First-principles data

Compound	Symmetry	Theory	Result	experiment
YAG (yttrium aluminum garnet)	-	PBE0	second-order elastic constant C33 334 GPa; second-order elastic constant C44 115 GPa; second-order elastic constant C66 115 GPa	C44 115 GPa (ultrasonic velocities)
InSb2S4Cl	C2/m	optB88-vdW	heat of formation -0.57 eV per atom	-
barium boride	Pm-3m, no. 221	r²SCAN0	compression modulus 155 GPa	-
AlB2-type ZrB2	P6/mmm	optB86b-vdW	shear modulus of a randomly oriented polycrystal 232 GPa; isotropic Young's modulus 527 GPa; Poisson's ratio (polycrystalline average) 0.138; second-order elastic constant C11 563 GPa; second-order elastic constant C12 58.6 GPa; second-order elastic constant C13 127 GPa	shear modulus 220 GPa (ceramic), Young's modulus 489 GPa (ceramic, 298 K, 99.8% dense), Poisson's ratio 0.14 (298 K), C11 568 GPa (hexagonal), C12 56.9 GPa (single crystal, 300 K), C13 120.5 GPa (single crystal, 300 K)
Cs5P5Se12	P-4, no. 81	AM05	heat of formation -0.63 eV per atom	-
delta-titanium dihydride	Fm-3m, no. 225	r²SCAN	unit-cell parameter a 4.404 Å	a = 4.44 Å (fcc, made by self-propagating combustion synthesis, X-ray diffraction)
C15 TaV2	Fd-3m, no. 227	r²SCAN	second-order elastic constant C33 268 GPa; second-order elastic constant C44 25.6 GPa; second-order elastic constant C66 25.6 GPa	-
B2 TmZn	-	RPBE	shear modulus of a randomly oriented polycrystal 34.4 GPa; isotropic Young's modulus 86.7 GPa; Poisson's ratio (polycrystalline average) 0.259; second-order elastic constant C11 90.0 GPa; second-order elastic constant C12 44.9 GPa; second-order elastic constant C13 44.9 GPa	shear modulus 38.1 GPa (single crystal, 300 K, Hill average of measured single-crystal elastic constants), Young's modulus 97 GPa (single crystal, 300 K, Hill average of measured single-crystal elastic constants), Poisson's ratio 0.27 (single crystal, 300 K, Hill average of measured single-crystal elastic constants), C11 103.03 GPa (300 K), C12 55.2 GPa (at 300 K)